- delafossite LaCuO2 [R-3m], +0.8% biaxial strain in the (10-10) plane: r2SCAN average electron effective mass 0.76 m_e
- Ag2STe [Cmc2_1, orthorhombic]: vdW-DF-cx density of states within about 0.2 eV of the Fermi energy 0.156 states/eV per atom
- C16H22O8 [P-1, triclinic], at 1 GPa: r2SCAN+D3(BJ) (remark: doubtful: two programs disagree under rVV10) a-axis lattice constant 6.387 Å, volumetric change -6.073 % [expt.: C16H22O8 (P-1): a = 7.752, b = 9.354, c = 6.814 Å (293 K, X-ray diffraction, on the paper's own axes)]
- Mg3Cu2Pb2P4 [P-3m1]: PBEsol ΔH_f -0.32 eV per atom
- Ca2YSe3 [P-3m1]: MACE-MPA-0 (machine-learned potential) Voigt–Reuss–Hill shear modulus 36.30 GPa, E_Hill 89.58 GPa, elastic constant C11 101.3 GPa, elastic constant C12 27.88 GPa, elastic constant C13 38.85 GPa, elastic constant C33 91.29 GPa
- NiPt3Si8 [Pm-3m, cubic]: r2SCAN (remark: doubtful: two programs disagree under PBEsol) n(193 nm) 2.080
- Cu3Ni2Ru [Pm, monoclinic], +1% biaxial strain in the (010) plane: MACE-MPA-0 (machine-learned potential) mean atomic volume 12.2 A^3/atom
- CaFeN2Sr [C2/m, monoclinic], -2.25% uniaxial strain along [100]: PBEsol0 calculated E_g (direct) 2.960 eV, maximum site-projected spin moment 3.209 μB
- AsAu3Se3 [R3c, rhombohedral]: LAK average electron effective mass 0.29 m_e
- AlMg2 [Pnma, orthorhombic]: r2SCAN volumetric mass density 2.064 g cm⁻³, mean nearest-neighbour (NN) spacing 2.908 Å, a-axis lattice constant 7.625 Å, lattice constant b 3.055 Å, lattice constant c 10.45 Å, closest interatomic contact involving aluminum 2.874 Å
- Co3Mn2NiPd2 [P-4m2, tetragonal]: v2-sregTM density of states within about 0.2 eV of the Fermi energy 1.041 states/eV per atom, spin polarisation near the Fermi level -52.63 %, maximum site-projected spin moment 3.405 μB
- Hf5In2Rh8Ti [P2/m, monoclinic], +2.4% biaxial strain in the (100) plane, other dimensions held: HISS density of states within about 0.4 eV of the Fermi energy 0.431 states/eV per atom